* tetragonal TiCoAl₂ (P4/mmm): DFT-PBEsol atomic volume 13 Å^3/atom
* trigonal CsLiIrCl₆ (P312): DFT-r2SCAN atomic volume 30 Å^3/atom
* cubic Laves phase NpNi₂: PET-OMat-S (machine-learned potential) atomic volume 14 Å^3/atom; vs lab value: volume 14.90 Å³/atom (diffraction)
* Pt3Ag2Cu2 (I4mm): DFT-PBEsol atomic volume 14 Å^3/atom